{"compound": "monoclinic P2S6SbTl", "space_group": "P2_1", "method": "GW (G0W0 from r²SCAN)", "computed widest gap in the density of states around EF [eV]": 3.162, "computed HOMO-LUMO gap [eV]": 3.162, "expt.": "band gap = 2.34 eV (powder, diffuse reflectance)"}
{"compound": "orthorhombic FH2K3", "space_group": "Immm", "system": "Se substitutional on F (Se_F), 1/5 substitution", "method": "vdW-DF-cx", "computed widest gap in the density of states around EF [eV]": 3.557, "computed HOMO-LUMO gap [eV]": 0.000}
{"compound": "rhombohedral O9Te4", "space_group": "R-3", "system": "Fe substitutional on Te (Fe_Te) (6-fold site), 1/8 substitution", "method": "PBEsol+U+SOC", "remark": "doubtful: the moment doesn't fit the electron count, so bands are partly filled on this k-mesh", "computed widest gap in the density of states around EF [eV]": 0.840, "computed HOMO-LUMO gap [eV]": 0.000}
{"compound": "rhombohedral NiO", "space_group": "R-3m", "system": "Si substitutional on O (Si_O), 1/32 substitution", "method": "r²SCAN", "computed widest gap in the density of states around EF [eV]": 0.736, "computed HOMO-LUMO gap [eV]": 0.736, "expt.": "undoped NiO (R-3m): band gap = 4.0 eV (powder, O K-edge x-ray emission and absorption)"}
{"compound": "rhombohedral GaLaO3", "system": "P substitutional on O (P_O), 16.7% P-doped", "method": "DD-RSH-CAM", "remark": "doubtful", "computed widest gap in the density of states around EF [eV]": 1.020, "computed HOMO-LUMO gap [eV]": 1.020, "expt.": "undoped GaLaO3 (Pnma): band gap = 4.4 eV"}
{"compound": "LaSe2", "space_group": "C2/m", "method": "PBEsol0", "computed widest gap in the density of states around EF [eV]": 2.617, "computed HOMO-LUMO gap [eV]": 2.617, "expt.": "LaSe2 (P21/c): band gap = 1.06 eV (film, optical transmission)"}
{"compound": "orthorhombic O8W2Zr", "space_group": "Pmn2_1", "method": "AM05", "computed widest gap in the density of states around EF [eV]": 3.444, "computed HOMO-LUMO gap [eV]": 3.444, "expt.": "O8W2Zr (P213): band gap = 4.0 eV (powder)"}
{"compound": "monoclinic AlN8ScY6", "space_group": "P2/m", "system": "neutral vacancy on the Y sublattice (V_Y) (site 1 of 4), 32 atoms/cell", "method": "GGA-PBEsol", "computed widest gap in the density of states around EF [eV]": 0.616, "computed HOMO-LUMO gap [eV]": 0.000}
{"compound": "MgZnSn3O8", "space_group": "Cm", "system": "neutral Sn vacancy (site 2 of 2), 26-atom cell", "method": "PBE0", "remark": "doubtful", "computed widest gap in the density of states around EF [eV]": 2.075}
{"compound": "orthorhombic CuK2P", "space_group": "Cmcm", "method": "SCAN", "computed widest gap in the density of states around EF [eV]": 1.340, "computed HOMO-LUMO gap [eV]": 1.340}
{"compound": "orthorhombic As3CsMg2Zn2", "space_group": "Pmmm", "method": "mBEEF", "computed widest gap in the density of states around EF [eV]": 1.037, "computed HOMO-LUMO gap [eV]": 1.037}
{"compound": "CsMg4As3", "space_group": "P4/mmm", "system": "neutral Cs interstitial, 32-atom cell", "method": "HSE", "computed widest gap in the density of states around EF [eV]": 1.810, "computed HOMO-LUMO gap [eV]": 0.000}
{"compound": "AcZnPO", "space_group": "P4/nmm", "system": "S substituting for P, 1 in 8", "method": "BEEF-vdW", "computed widest gap in the density of states around EF [eV]": 0.587, "computed HOMO-LUMO gap [eV]": 0.000}
{"compound": "rhombohedral Br12NiSc7", "space_group": "R-3", "system": "neutral vacancy on the Br sublattice (V_Br) (site 1 of 2), 40 atoms/cell", "method": "EV93", "computed widest gap in the density of states around EF [eV]": 0.297, "computed HOMO-LUMO gap [eV]": 0.089}
{"compound": "tetragonal Ga2Te3", "space_group": "I4_1md", "method": "GW (G0W0 from r²SCAN)", "computed widest gap in the density of states around EF [eV]": 1.895, "computed HOMO-LUMO gap [eV]": 1.895, "expt.": "Ga2Te3 (sphalerite, F-43m): band gap = 1.35 eV (298 K)"}
{"compound": "γ-Li3PS4", "system": "Br substitutional on S (Br_S) (site 2 of 3), 1/16 substitution", "method": "evGW@r²SCAN", "computed widest gap in the density of states around EF [eV]": 2.922, "computed HOMO-LUMO gap [eV]": 2.922}
{"compound": "monoclinic K2O5S2", "space_group": "P2_1/m", "system": "N substitutional on O (N_O) (site 1 of 3), 1/20 substitution", "method": "HSE12s", "computed widest gap in the density of states around EF [eV]": 2.604, "computed HOMO-LUMO gap [eV]": 2.050, "total spin magnetic moment of the cell [Bohr magnetons]": 1, "largest on-site spin moment [Bohr magnetons]": 0.129}
{"compound": "scheelite-type O4ScV", "space_group": "I4_1/a", "method": "optB88-vdW", "computed widest gap in the density of states around EF [eV]": 2.383, "computed HOMO-LUMO gap [eV]": 2.383, "expt.": "O4ScV (I41/amd): optical gap = 3.49 eV (77 K, lowest band of the luminescence excitation spectrum)"}
{"compound": "triclinic Cd7S6Se", "space_group": "P1", "system": "Zn substitutional on Cd (Zn_Cd) (site 4 of 7), 1/14 substitution", "method": "DD-RSH-CAM", "computed widest gap in the density of states around EF [eV]": 2.498, "computed HOMO-LUMO gap [eV]": 2.498}
{"compound": "tetragonal S2Si", "space_group": "I-42d", "system": "Mo substitutional on Si (Mo_Si), 1/8 substitution", "method": "B1WC", "computed widest gap in the density of states around EF [eV]": 1.431, "computed HOMO-LUMO gap [eV]": 1.258}
{"compound": "cinnabar-type HgSe", "system": "Pb substitutional on Hg (Pb_Hg), 1/12 substitution", "method": "GW (G0W0 from r²SCAN)", "computed widest gap in the density of states around EF [eV]": 1.370, "computed HOMO-LUMO gap [eV]": 1.370, "expt.": "undoped HgSe (F-43m): band gap = 0.0 eV (zero-gap material)"}
{"compound": "La2H2Cl3I", "space_group": "P3m1", "system": "Br substituting for Cl (site 2 of 3), 1 in 12", "method": "HSE06+D3", "computed widest gap in the density of states around EF [eV]": 4.599, "computed HOMO-LUMO gap [eV]": 4.599}
{"compound": "orthorhombic MgPb2S3", "space_group": "Immm", "system": "neutral S-on-Pb antisite defect (S_Pb), 30 atoms/cell", "method": "r²SCAN+rVV10", "computed widest gap in the density of states around EF [eV]": 1.044, "computed HOMO-LUMO gap [eV]": 0.000}
{"compound": "orthorhombic Cs2MnSe2", "space_group": "Ibam", "system": "neutral Se self-interstitial (Se_i), 30 atoms/cell", "method": "HSE", "remark": "not the ground state", "computed widest gap in the density of states around EF [eV]": 2.549, "computed HOMO-LUMO gap [eV]": 2.549, "total spin magnetic moment of the cell [Bohr magnetons]": 30, "largest on-site spin moment [Bohr magnetons]": 4.468}